cubic LaAlO3 was studied in AM05, where its formation energy equals -3.3 eV atom⁻¹. In the lab, LaAlO3 (perovskite, R-3c) shows a formation enthalpy of -1801.6 kJ/mol (298 K).
Al5 Cu2 Ni3 (space group P4/mmm) (+3% [110] uniaxial strain) was studied in DFT (PBEsol), where its average volume per atom equals 12 Å³/atom.
Within DFT (PBE), 8H-SiC (+0.8% [1-100] uniaxial strain) is found to have a mean transverse normal strain of -0.112 %.
Within GFN1-xTB (tight binding), Mo3WS8 (space group Pmm2) (-1.6% biaxial strain in the (010) plane) (remark: doubtful: it relaxed to a cell whose proportions differ from the given one's by over 8%) is found to have a theoretical Eg^dir of 1.450 eV.
Nb1 O6 Sr2 Ti1 (space group P4/mmm) was studied in DFT (r2SCAN), where its density equals 5.425 g/cm^3, its average nearest-neighbor distance ⟨dNN⟩ equals 2.135 Å, its unit-cell edge length a equals 3.982 Å, its lattice constant c equals 7.955 Å and its average distance from the Ti site to its 6 nearest neighbors equals 1.986 Å.
Within r²SCAN+D3(BJ), Hf1 Sn1 Te8 Zr2 (space group Cm) is found to have an average distance from the Te site to its 3 nearest neighbors of 2.915 Å.
Ge4 Si1 (space group Imma) (biaxially strained by -2.25% in the (010) plane) was studied in Tersoff (force field), where its average volume per atom equals 21 Å³/atom.
Within DFT (r2SCAN), Co1 F4 O2 V1 (space group P31) is found to have a largest local spin magnetic moment μ_spin of 2.930 μ_B.
Within DFT (r2SCAN), Mn1 O4 Y2 (space group Cmce) is found to have a largest local spin magnetic moment μ_spin of 4.430 μ_B.
Within MACE-MPA-0 (machine-learned potential), Co5 Pd2 (space group C2/m) (biaxially strained by +1.5% in the (100) plane) is found to have a ΔE vs. the undeformed cell of 5.284 meV per atom and a mean in-plane stress (negative in compression) of 4.404 GPa.
β-tridymite SiO2 (biaxially strained by -1.2% in the (0001) plane) was studied in PET-OMat-S+D3(BJ) (machine-learned potential), where its average volume per atom equals 17 Å³/atom. When unstrained SiO2 (P63/mmc) is measured, the volume is 15.23 Å³/atom (diffraction).
O1 Sb4 Se4 Te1 (space group Cm) (biaxially strained by -0.5% in the (100) plane) was studied in PBE+D3(BJ), where its ΔE vs. the undeformed cell equals 0.348 meV per atom and its mean in-plane stress (negative in compression) equals -0.409 GPa.
N3 Nb2 Zr1 (space group P-3m1) was studied in DFT (r2SCAN), where its density of states N(E) averaged over approximately EF ± 0.2 eV equals 0.429 states/eV per atom.
Within DFT (PBE), a sheet of NiO (-1% biaxial strain in its plane) (remark: doubtful) is found to have a lowest zone-centre optic mode frequency (negative when imaginary) of 206.3 1/cm.
Li5FBr4 (space group I4/mmm) was studied in DFT (PBEsol), where its density equals 3.243 g/cm^3, its average nearest-neighbor distance ⟨dNN⟩ equals 2.377 Å, its unit-cell edge length a equals 8.610 Å, its lattice constant c equals 5.157 Å and its average first-shell bond length around the Li site equals 2.568 Å.
Within PBEsol+D3(BJ), a two-dimensional (2D) nanosheet of S2 Se2 Si1 Sn1 (remark: doubtful) is found to have an ionization energy of 5.5 eV.